Computed values

r2SCAN meta-GGA run on Ti2Mo2AgCu5 (space group P4mm) finished: magnetic moment = 0.1 μB/atom
DFT (PBEsol) run on monoclinic Ba4CrCuF12 (space group C2/m) finished: magnetic moment = 0.2 μB/atom
HSE03 run on orthorhombic TiTe5 (space group Cmmm) finished: magnetic moment = 0.2 μB/atom
DFT-LDA run on VRuCoGa (space group F-43m) finished: magnetic moment = 0.2 μB/atom [measured: VRuCoGa (alloy, Pm-3m): saturation moment per atom = 0.21 μB (5 K, VSM magnetisation isotherm up to 40 kOe)]
DFT-LDA run on trigonal MnAs2O6 (space group P-31m) finished: magnetic moment = 0.6 μB/atom
r²SCAN+rVV10 run on trigonal V2CrS4Se2 (space group P3m1), +1.5% biaxial strain in the (0001) plane finished: magnetic moment = 0.4 μB/atom
AM05 run on Ca3CoNb2O9 (space group P-3m1) finished: magnetic moment = 0.2 μB/atom
HSE06 hybrid DFT run on trigonal Co6PtGe4 (space group P3m1) finished: magnetic moment = 0.8 μB/atom